DFT results

Q: What does DFT (PBE) give for PdInSn in Amm2, no. 38 (on the lattice of CuInSn)?
A: The average electron speed at the Fermi level is 8.194 10⁵ m/s.

Task: estimate the optB88-vdW result for NbN in Fm-3m (at 5 GPa).
Answer: average electron speed at the Fermi level 8.520 10⁵ m/s

Task: estimate the AM05 result for NiAl2 in P-3m1, no. 164 (remark: doubtful).
Answer: average electron speed at the Fermi level 5.784 10⁵ m/s

Q: What does MS2 give for AuAgCu2 in P4/mmm, no. 123 (remark: doubtful)?
A: The average electron speed at the Fermi level is 8.708 10⁵ m/s.

Task: estimate the DFT (PBE) result for In2NAs in R3m, no. 160 (-3% biaxial strain in the (11-20) plane) (remark: doubtful).
Answer: average electron speed at the Fermi level 3.786 10⁵ m/s

Task: estimate the DFT (r2SCAN) result for FeCo3 in Pm-3m, no. 221 (remark: doubtful).
Answer: average electron speed at the Fermi level 4.735 10⁵ m/s

Q: What does DFT (PBE) give for MnCoNi2 in F-43m, no. 216 (on the lattice of PdCoNi2)?
A: The average electron speed at the Fermi level is 1.587 10⁵ m/s, the spin polarization near EF is -71.80 % and the largest single-site spin moment (m_max) is 3.285 Bohr magnetons.

Task: estimate the DFT (LDA) result for TiCo2Mn in Fm-3m, no. 225.
Answer: average electron speed at the Fermi level 2.637 10⁵ m/s and largest single-site spin moment (m_max) 2.773 Bohr magnetons

Task: estimate the DFT (PBE) result for AgCuAl in P3m1 (+6.75% shear strain between [1-100] and [11-20]).
Answer: average electron speed at the Fermi level 9.160 10⁵ m/s

Q: What does r2SCAN+rVV10 give for GeSe2 in P-3m1, no. 164 (on the lattice of TiSe2) (remark: doubtful)?
A: The average electron speed at the Fermi level is 3.425 10⁵ m/s.

Q: What does r2SCAN+D3(BJ) give for BaAs2 in P6/mmm, no. 191 (on the lattice of BaSi2) (remark: doubtful)?
A: The average electron speed at the Fermi level is 7.255 10⁵ m/s.

Q: What does DFT (r2SCAN) give for TiMoN2 in P-3m1, no. 164 (on the lattice of ZrMoN2)?
A: The average electron speed at the Fermi level is 3.332 10⁵ m/s.

Q: What does PBE+D3(BJ) give for ZrBr in R-3m, no. 166 (+1.6% biaxial strain in the (0001) plane)?
A: The average electron speed at the Fermi level is 1.679 10⁵ m/s, the total energy per atom referenced to zero strain is 5.113 meV per atom and the ⟨σ∥⟩ (tension positive) is 2.133 GPa.

Task: estimate the DFT (LDA) result for NiAg in P-6m2, no. 187.
Answer: average electron speed at the Fermi level 3.051 10⁵ m/s and largest single-site spin moment (m_max) 0.203 Bohr magnetons

Q: What does DFT (PBEsol) give for ordered Sn0.5Ge0.25Si0.25 in R3m, no. 160 (-3% uniaxial strain along [0001], other dimensions held) (remark: doubtful)?
A: The average electron speed at the Fermi level is 4.447 10⁵ m/s.

Task: estimate the DFT (PBE) result for D03 Cu3Sn (at 3 GPa).
Answer: average electron speed at the Fermi level 12.54 10⁵ m/s and enthalpy relative to the Pmmn phase 56.54 meV per atom

Q: What does rVV10 give for Pt3Li in Pm-3m, no. 221 (remark: doubtful)?
A: The average electron speed at the Fermi level is 4.731 10⁵ m/s.

Task: estimate the DFT (PBE) result for ZrAl2Sn in Pmm2, no. 25 (+2% uniaxial strain along [100]) (remark: doubtful).
Answer: average electron speed at the Fermi level 4.703 10⁵ m/s

Task: estimate the DFT (PBEsol) result for HgSnS2 in P4mm.
Answer: average electron speed at the Fermi level 8.172 10⁵ m/s

Task: estimate the DFT (LDA) result for PbGe in P63mc, no. 186 (remark: doubtful).
Answer: average electron speed at the Fermi level 4.964 10⁵ m/s

Task: estimate the DFT (LDA) result for cubic ZrH2.
Answer: average electron speed at the Fermi level 2.646 10⁵ m/s

Q: What does DFT (PBEsol) give for L11 PtCu in R-3m, no. 166?
A: The average electron speed at the Fermi level is 7.157 10⁵ m/s.

Q: What does DFT (PBE) give for AuIn in Pm-3m, no. 221 (remark: doubtful)?
A: The average electron speed at the Fermi level is 10.11 10⁵ m/s.

Task: estimate the DFT (PBEsol) result for hcp La in P63/mmc, no. 194 (+0.8% biaxial strain in the (0001) plane) (remark: doubtful).
Answer: average electron speed at the Fermi level 3.724 10⁵ m/s

Task: estimate the revTPSS result for Co2FeAl in Fm-3m, no. 225 (+1.5% uniaxial strain along [001]).
Answer: average electron speed at the Fermi level 6.811 10⁵ m/s and largest single-site spin moment (m_max) 2.763 Bohr magnetons
Measurements on CoFe0.5Al0.5 (Pm-3m) find an ordered moment of 2.68 μB (film, 10 nm, for Fe, 300 K, XMCD sum rules).

Q: What does DFT (PBEsol) give for NaGe3 in Pm-3m, no. 221 (remark: doubtful)?
A: The average electron speed at the Fermi level is 7.335 10⁵ m/s.

Task: estimate the DFT (r2SCAN) result for hcp Rh (+1% uniaxial strain along [0001], other dimensions held) (remark: doubtful).
Answer: average electron speed at the Fermi level 3.903 10⁵ m/s

Task: estimate the DFT (r2SCAN) result for CuAl3 in R-3m, no. 166 (remark: doubtful).
Answer: average electron speed at the Fermi level 10.48 10⁵ m/s

Q: What does DFT (PBEsol) give for Mg2CeLa in Fm-3m?
A: The average electron speed at the Fermi level is 1.133 10⁵ m/s and the largest single-site spin moment (m_max) is 0.789 Bohr magnetons.

Q: What does RPBE give for HgGaTe2 in R-3m, no. 166?
A: The average electron speed at the Fermi level is 11.55 10⁵ m/s.

Q: What does DFT (r2SCAN) give for Au3Cd in Fm-3m, no. 225 (remark: doubtful)?
A: The average electron speed at the Fermi level is 14.60 10⁵ m/s.

Task: estimate the DFT (PBE) result for CsCl-type TiCu (started as CsCl type).
Answer: average electron speed at the Fermi level 3.009 10⁵ m/s, largest single-site spin moment (m_max) 0.500 Bohr magnetons and E − E(CuPt-type) -167.0 meV per atom